First-principles data

Q: What does PBEsol give for Si_Nb× in NbSi2C3 (space group P3m1, no. 156) (24-atom cell, μi = μi(pure element))?
A: The E_form is -0.54 eV.

Q: What does LDA give for a wurtzite ZnO(10-10) slab (space group P6_3mc, no. 186) (t_film = 5.6 Å)?
A: The ionisation energy is 6.27 eV.
In the lab, it shows an ionisation energy of 7.82 eV ((10-10) face).